{"compound": "SnC", "space_group": "P63mc", "method": "PBEsol", "volumetric mass density [g/cm3]": 6.816, "mean nearest-neighbour distance [Å]": 2.178, "cell length a [Å]": 3.556, "lattice parameter c [Å]": 11.63, "average distance between Sn and its 4 nearest neighbours [Å]": 2.179}
{"compound": "tetragonal BaNi2As2", "space_group": "I4/mmm", "method": "PBE", "volumetric mass density [g/cm3]": 6.554, "mean nearest-neighbour distance [Å]": 2.587, "cell length a [Å]": 4.158, "lattice parameter c [Å]": 11.86, "average distance between As and its 4 nearest neighbours [Å]": 2.367, "experimental value": "a = 4.141, c = 11.642 Å (single crystal, 295 K, single-crystal X-ray diffraction)"}
{"compound": "Ga2SeS", "system": "atomically thin sheet, parallel bilayer, S-on-Se stacking", "method": "PBEsol+D3", "remark": "doubtful", "electron affinity [eV]": 3.49}
{"compound": "rhombohedral TaWN", "space_group": "R-3m, No. 166", "system": "(4+4) SL", "method": "LDA", "volumetric mass density [g/cm3]": 17.08, "mean nearest-neighbour distance [Å]": 2.147, "cell length a [Å]": 2.906, "lattice parameter c [Å]": 60.41, "average distance between Ta and its 3 nearest neighbours [Å]": 2.152, "average distance between W and its 3 nearest neighbours [Å]": 2.145}
{"compound": "rhombohedral Cd2ZnHgS2Se2", "space_group": "R3m, No. 160", "system": "(1+1) SL", "method": "PBE+D3(BJ)", "atomic volume [A^3/atom]": 25.5}
{"compound": "InPN2", "system": "sheet, two layers, parallel, N over N", "method": "PBE+D3(BJ)", "N(E) within ~0.2 eV of E_F [states/eV per atom]": 0.214, "bilayer binding energy [J/m2]": 0.389}
{"compound": "tetragonal AlGaP2", "space_group": "P-4m2, No. 115", "system": "(1+1) SL", "method": "revPBE", "harmonic average of the effective mass of holes over crystal directions [mₑ]": 0.276}
{"compound": "orthorhombic ThAu", "space_group": "Cmcm, No. 63", "method": "PBEsol", "N(E) within ~0.4 eV of E_F [states/eV per atom]": 0.988}
{"compound": "MoSe2", "system": "atomically thin sheet", "method": "GLLB-SC", "theoretical band gap E_g [eV]": 2.08}
{"compound": "orthorhombic TaNbN2", "space_group": "Pmm2, No. 25", "method": "PBE", "N(E) within ~0.4 eV of E_F [states/eV per atom]": 0.089}
{"compound": "Fe2MnCoB4", "space_group": "Pm", "system": "2 + 2 superlattice", "method": "TPSS", "N(E) within ~0.4 eV of E_F [states/eV per atom]": 0.559, "DOS spin polarization near E_F [%]": -41.78, "largest single-site spin moment (m_max) [μB]": 1.845}
{"compound": "monoclinic SnPbSi2CGe3", "space_group": "Pm, No. 6", "system": "(2+2) SL", "method": "r2SCAN", "atomic volume [A^3/atom]": 22.7}
{"compound": "monoclinic CaMgCd2Cl8", "space_group": "P2/m, No. 10", "system": "(1+1) SL", "method": "PBE+D3", "atomic volume [A^3/atom]": 25.2}
{"compound": "orthorhombic LaYNi2C4", "space_group": "Pmm2, No. 25", "system": "(2+2) SL", "method": "PBE", "theoretical band gap E_g [eV]": 0.00}
{"compound": "CdCl2", "system": "atomically thin sheet", "method": "LDA", "VBM depth below vacuum [eV]": 8.01}
{"compound": "In3GaTe2S2", "space_group": "P3m1", "method": "PET-OMat-S+D3(BJ) (machine-learned potential)", "atomic volume [A^3/atom]": 29.3}